Simulation summary

DD-r2SCANH with spin-orbit coupling run on AgTaSiO₅ [Cc, monoclinic] finished: calculated energy band gap = 5.11 eV
DD-r2SCANH with spin-orbit coupling run on BaSn(BO₃)₂ [R3̄, rhombohedral] finished: calculated energy band gap = 7.73 eV
r2SCAN run on LiLuO₂ [R3̄m, rhombohedral] finished: calculated energy band gap = 4.71 eV
HSE06+D3 run on wurtzite Ge₀.₅Si₀.₅ finished: calculated energy band gap = 0.92 eV [observed: Ge0.5Si0.5 (alloy, amorphous): optical gap = 1.43 eV (film, hydrogenated a-Si,Ge:H, about 50 at.% Ge, magnetron sputtered, Tauc plot)]
HSE06 run on Rb2OTe [P321] finished: calculated energy band gap = 3.16 eV
HSE06 run on K₃Ba₃AsP₂ [Cmcm, orthorhombic] finished: calculated energy band gap = 1.21 eV
HSE06 run on CaCl2F8 [I422] finished: calculated energy band gap = 5.31 eV
DD-r2SCANH with spin-orbit coupling run on vacancy-ordered double perovskite Cs₂TeCl₆ [Fm3̄m, cubic] finished: calculated energy band gap = 4.26 eV [observed: optical gap = 3.15 eV (powder, 300 K, UV-vis absorption)]
HSE06 run on Ga₂Sb₂Te₅ [P3̄m1, trigonal] finished: calculated energy band gap = 0.55 eV
HSE06 run on (NO)(ClF2) [Cm] finished: calculated energy band gap = 2.78 eV
r2SCAN run on ordered K₀.₅Na₀.₅CuF₃ [P2/m, monoclinic] finished: calculated energy band gap = 1.16 eV
HSE06 run on MgGa₂As₂S₄ [R3̄m, rhombohedral] finished: calculated energy band gap = 0.30 eV
HSE06 run on ScGaO₃ [C2/m, monoclinic] finished: calculated energy band gap = 5.33 eV
an optimally tuned hybrid with spin-orbit coupling run on pyrochlore Y₂Ti₂O₇ finished: calculated energy band gap = 4.84 eV
HSE06 run on Si₆B₂As₄O₂₁ [P3, trigonal] finished: calculated energy band gap = 6.07 eV
HSE06 run on SrH₂ [P4₂/mnm, tetragonal] finished: calculated energy band gap = 3.64 eV